Computed values

compound; symmetry; case; method; remark; result; lab value
trigonal Bi2SrO6; P-31m; nitrogen incorporated on the oxygen sublattice (N_O); r²SCAN with HSE06 band edges; -; "transition level above valence band (+1/0) 1.76 eV; transition level below conduction band (+1/0) 1.01 eV"; -
CuAu-ordered InCuSe2; -; -; HSE06 with spin–orbit coupling; -; "undoped carriers of each sign (600 K) 2.6e+16 per cm³; undoped carriers of each sign (900 K) 4.2e+17 per cm³"; -
monoclinic NpSrN3; C2/m; -; r²SCAN; -; energy above hull 22 meV/atom; -
tetragonal OsLaSi; P4/nmm; -; r²SCAN; -; "field gradient Vzz (Os) 16.5 ×10²¹ V/m²; field gradient's asymmetry (Os) 0.00"; -
rhombohedral Hg5Te4S; R3m; conduction electrons; r²SCAN with spin–orbit coupling; The undoped crystal's own electrons and holes change the coefficient by 10 μV/K or more up to 10¹⁹ per cm³ at 300 K, up to 10²⁰ at 600 K and up to 10²⁰ at 900 K, and the second set's often at heavier doping and lower temperature too. Those values hang on the gap, and on giving electrons and holes the same relaxation time. r2SCAN usually makes a gap too narrow; "highest power factor over relaxation time (300 K) 4.3 ×10¹⁰ W/(m K² s); highest power factor over relaxation time (600 K) 6.0 ×10¹⁰ W/(m K² s)"; -
monoclinic Pt2Ni6Ge; C2/m; -; r²SCAN; -; "field gradient Vzz (Pt) 4.97 ×10²¹ V/m²; field gradient's asymmetry (Pt) 0.92"; -
Si2N2O glass; -; fluorine incorporated on the nitrogen site (F_N), site-averaged; HSE; "this method failed its lab check in oxides; a learned potential made the glass; the carrier often lies away from the defect"; "transition level above valence band (+1/0) 1.43 eV; transition level below conduction band (+1/0) 3.26 eV; transition level above valence band (+2/0) 1.73 eV; transition level below conduction band (+2/0) 2.95 eV"; -
PtTe (0001) contact to FeSe2 (010); -; -; r²SCAN+rVV10 with HSE06 band edges; this method failed a lab check: a barrier's change between two metals on one substrate; "electron barrier 1.05 eV; hole barrier 0.50 eV"; -
monoclinic BiLaO4; C2/c; promethium incorporated on the lanthanum sublattice (Pm_La), host decomposition products as atomic reservoirs; r²SCAN with HSE06 band edges; -; formation energy with Fermi level in mid gap 0.12 eV; -
trigonal IrHgTlCl6; P312; 193Ir nuclear gamma resonance (NGR) spectrum; r²SCAN+rVV10; -; "quadrupole splitting (Ir) -0.04 mm/s; field gradient Vzz (Ir) -0.27 ×10²¹ V/m²; field gradient's asymmetry (Ir) 0.00"; -
hexagonal Bi2CoHo6; P-62m; -; r²SCAN+rVV10; -; energy above hull 18 meV/atom; -
orthorhombic Al3CrV12; Pmmm; -; r²SCAN; -; mean spins with what they induce (Cr) 1.73 μB; -
orthorhombic Mn2CaC2; Fddd; -; r²SCAN with spin–orbit coupling; -; "orbital moments (spins along b, Mn) 0.003 μB; orbital moments (spins along a, Mn) 0.006 μB"; -
Sc3NbCo8; R3m; -; r²SCAN with spin–orbit coupling; -; "magnetic anisotropy constant 0.012 MJ/m³; magnetic anisotropy energy 0.0015 meV per magnetic atom"; -
tetragonal ZnAuTa; P4/nmm; -; r²SCAN; -; "quadrupole coupling size (Au) 10.2 MHz; highest NQR line (Au) 5.10 MHz"; -
orthorhombic ZrP2; Pnma; mobile holes (h⁺); r²SCAN with spin–orbit coupling; The undoped crystal's own electrons and holes change the coefficient by 10 μV/K or more up to 10²¹ per cm³ at 300 K, up to 10²¹ at 600 K and up to 10²¹ at 900 K, and the second set's often at heavier doping and lower temperature too. Those values, of which some even have their sign reversed, hang on the overlap, and on giving electrons and holes the same relaxation time. r2SCAN can close a real gap. HSE06 gives these bands no gap; "Seebeck coefficient at 300 K (doping 1e+18 per cm³) -2 μV/K; Seebeck coefficient at 300 K (doping 1e+19 per cm³) -2 μV/K"; -
CaAu2Sb; Pmmm; 197Au Mössbauer spectrum; r²SCAN; -; "quadrupole splitting (Au) 3.89 mm/s; field gradient Vzz (Au) 35.9 ×10²¹ V/m²; field gradient's asymmetry (Au) 0.37"; -
tetragonal HfO2 (100)/Bi2Se3O10 (100) heterostructure; -; -; r²SCAN+rVV10 with HSE06 band edges; this method missed its lab check; conduction offset (film less substrate) 2.29 eV; -
monoclinic V2TiS4; C2/m; -; r²SCAN with spin–orbit coupling; -; "magnetic anisotropy constant 0.025 MJ/m³; magnetic anisotropy energy 0.0094 meV per magnetic atom"; -
tetragonal Au4NiMg2; I4/mmm; -; r²SCAN; -; "field gradient's asymmetry (Au) 0.93; quadrupole coupling size (Au) 312 MHz; highest NQR line (Au) 177 MHz"; -
Sc5Rh2Pt; I4/mcm; -; r²SCAN; -; "field gradient Vzz (Pt) -3.57 ×10²¹ V/m²; field gradient's asymmetry (Pt) 0.00"; -
tetragonal AuKSe2; P4/mbm; -; HSE06 with spin–orbit coupling; -; undoped Seebeck coefficient with scattering by density of states (900 K) -240 μV/K; -
AgCuIn2Se4; I-42m; -; GW (G₀W₀@HSE06); -; computed band gap 0.90 eV; AgCuIn2Se4 (alloy, I-42d): band gap 1.14 eV (film, optical absorption)
RbPtPb2; Cmcm; -; r²SCAN; -; "field gradient Vzz (Pt) 12.9 ×10²¹ V/m²; field gradient's asymmetry (Pt) 0.11"; -
cubic Mn3LiRb4Br12; Im-3m; -; r²SCAN; -; "Curie temperature 154 K; mean field temperature 262 K; Curie Weiss temperature 262 K; magnon bandwidth 61 meV"; -
monoclinic NH4VO(PO4)·H2O; P21; -; r²SCAN+U+rVV10; -; "rms displacement along one axis at 298 K (N) 0.134 Å; rms displacement along one axis at 298 K (H) 0.195 Å; rms displacement along one axis at 298 K (V) 0.101 Å; rms displacement along one axis at 298 K (P) 0.101 Å; rms displacement along one axis at 298 K (O) 0.125 Å"; -
tetragonal Al2CoTi; P4/mmm; -; r²SCAN with spin–orbit coupling; -; "orbital moments (spins along a, Co) 0.035 μB; orbital moments (spins along c, Co) 0.031 μB"; -
rhombohedral AuPt2RhMg4; R-3m; -; r²SCAN; -; "quadrupole coupling size (Au) 30.1 MHz; highest NQR line (Au) 15.1 MHz"; -
Ti2IrPdAl2; P-6m2; -; r²SCAN; -; "quadrupole coupling size (Ir) 462 MHz; highest NQR line (Ir) 231 MHz"; -
orthorhombic RhRuCoV; Pmmm; -; r²SCAN with spin–orbit coupling; -; "orbital moments (spins along b, Ru) 0.007 μB; orbital moments (spins along a, Ru) 0.014 μB"; -
tetragonal CrTbO4; I4122; -; r²SCAN+U; -; "rms displacement at 298 K (Tb, c) 0.061 Å; rms displacement at 298 K (Tb, perpendicular to c) 0.072 Å; rms displacement at 298 K (Cr, c) 0.057 Å; rms displacement at 298 K (Cr, perpendicular to c) 0.071 Å; rms displacement at 298 K (O, c) 0.083 Å; rms displacement at 298 K (O, perpendicular to c) 0.101 Å"; -
trigonal FeAcTeO6; P-31c; -; r²SCAN with spin–orbit coupling; -; "magnetic anisotropy constant 0.050 MJ/m³; magnetic anisotropy energy 0.040 meV per magnetic atom"; -